Computed values

1. C7H7ClO4 (P-1), +4.5% biaxial strain in the (010) plane: HSE06+D3 lattice constant a 3.936 Å, lattice constant b 7.837 Å, lattice constant c 13.57 Å, density 1.536 g/cm³, mean distance to the nearest neighbour 1.147 Å, shortest distance from Cl to its first shell of neighbours 1.723 Å [measured: C7H7ClO4 (P-1): a = 3.729, b = 8.243, c = 13.056 Å (single crystal, 120 K, single-crystal diffraction, on the paper's own axes)]
2. HfPtNi4 (F-43m): DFT-PBEsol lattice constant a 6.669 Å, density 13.62 g/cm³, mean distance to the nearest neighbour 2.484 Å
3. InGeTe2 (P4/mmm): DFT-r2SCAN lattice constant a 4.317 Å, lattice constant c 6.105 Å, density 6.461 g/cm³, mean distance to the nearest neighbour 3.052 Å
4. NiAs-type ScTe (P63/mmc): DFT-r2SCAN lattice constant a 4.144 Å, lattice constant c 6.925 Å, density 5.564 g/cm³, mean distance to the nearest neighbour 2.953 Å, shortest distance from Sc to its first shell of neighbours 2.953 Å, longest distance from Sc to its first shell of neighbours 2.953 Å [measured: a = 4.12, c = 6.748 Å (NiAs type), density 5.65 g/cm³ (hexagonal, 298 K)]
5. VW3 (Immm), biaxially strained by -0.8% in the (010) plane: DFT-r2SCAN lattice constant a 3.105 Å, lattice constant b 4.458 Å, lattice constant c 8.749 Å, density 16.52 g/cm³, mean distance to the nearest neighbour 2.677 Å, shortest distance from V to its first shell of neighbours 2.672 Å
6. SrPdCuZn (R3m): DFT-r2SCAN lattice constant a 4.329 Å, lattice constant c 15.85 Å, density 6.256 g/cm³, mean distance to the nearest neighbour 2.653 Å
7. Ga6AlAsSb6 (R3m), biaxially strained by +1% in the (0001) plane: DFT-r2SCAN lattice constant a 4.344 Å, lattice constant c 73.34 Å, density 5.200 g/cm³, mean distance to the nearest neighbour 2.625 Å, shortest distance from As to its first shell of neighbours 2.462 Å, longest distance from As to its first shell of neighbours 2.605 Å
8. ordered ZnS0.5Te0.5 (R3m): DFT-r2SCAN lattice constant a 4.073 Å, lattice constant c 39.96 Å, density 5.040 g/cm³, mean distance to the nearest neighbour 2.435 Å